Calculations on WMoSe₂Te₂ in P3m1 ((0001) plane strained biaxially by +0.75%) with DFT (r2SCAN) yield a hole effective mass (harmonic mean over directions) of 0.908 m₀.
With DFT (r2SCAN), we obtain for La₂LuScO₆ in Pm (remark: doubtful: it includes the strain energy of another functional's geometry) a ΔH_f of -3.75 eV per atom.
With hybrid DFT (HSE06), we obtain for HfSnS₄ in P2/m ((100) biaxial strain, ε_∥ = +3%, ε_⊥ = 0) a calculated E_g (direct) of 0.954 eV.
In the lab, AlAs (zinc blende, F-43m) shows a highest zone-centre phonon of 363 cm⁻¹ (Raman). With DFT (PBE), we obtain for WZ aluminium arsenide (remark: without LO-TO splitting) a maximum zone-center phonon frequency (no LO-TO splitting) of 349 1/cm.
With MACE-MPA-0 (machine-learned potential), we obtain for WTiC in Pna2₁ ((001) plane strained biaxially by -0.75%) a total energy per atom referenced to zero strain of 2.055 meV atom⁻¹ and a mean in-plane normal stress in the tension-positive convention of -3.502 GPa.
As measured, Ni3Si (Pm-3m) has a formation enthalpy of -148.5 kJ/mol (L12). With PET-OMat-S (machine-learned potential), we obtain for Ni₃Si (trinickel silicide) in Pm3̄m a ΔH_f of -0.45 eV per atom.
With DFT (PBEsol), we obtain for an ultrathin sheet of PtZrSSe₃ (remark: doubtful) an electron affinity (EA) of 4.80 eV.
With r²SCAN+rVV10, we obtain for HfGeTi₂O₈ in Pmm2 a CBM effective mass of 0.54 m₀.
With DFT (r2SCAN), we obtain for a sheet of MnBr2 (+0.5% biaxial strain in its plane) a max. atomic spin moment m_s of 4.528 μ_B, a total energy per atom referenced to zero strain of 0.306 meV atom⁻¹ and a mean normal membrane stress (tension positive) of 0.225 N/m.
As measured, unstrained TiO2 (P42/mnm) has a volume of 10.38 Å³/atom (diffraction). With optB88-vdW, we obtain for TiO₂ (titanium(IV) oxide) in P6₂22 ((101̄0) plane strained biaxially by -2%) an average volume per atom of 19.7 Å³/atom.
With vdW-DF-C09, we obtain for CrBr₂ (chromous bromide) in P4₂/mnm an average volume per atom of 24.5 Å³/atom.
Calculations on TiIrO4 in Cmmm with DFT (PBEsol) (remark: without LO-TO splitting) yield a maximum zone-center phonon frequency (no LO-TO splitting) of 770 1/cm.
Calculations on K₂CaC₂O₆ in R3̄m ((0001) plane strained biaxially by -1.5%) with DFT-LDA yield a hole effective mass (harmonic mean over directions) of 1.930 m₀, a total energy per atom referenced to zero strain of 3.012 meV atom⁻¹ and a mean in-plane normal stress in the tension-positive convention of -2.209 GPa.
With MACE-MPA-0 (machine-learned potential), we obtain for Ag4Sn in Ccce an average volume per atom of 21.2 Å³/atom.
With rev-vdW-DF2, we obtain for Ga₄NP₃ in P4̄m2 (applied [100]–[001] shear of +6.75%) a calculated E_g (direct) of 0.322 eV.
Calculations on MnMoN2 in P-6m2 (at 9 GPa) with DFT (PBEsol) yield a calculated VBM–CBM gap of 0.00 eV.